Crystal  Symmetry  Method  Average volume per atom [Å3/atom]  observed
β-HgS  F-43m  Stillinger-Weber (force field)  25.1  volume = 25.05 Å³/atom (diffraction)
In₂Ga₃AlAs₆  C2, #5  DFT (LDA)  23.9  -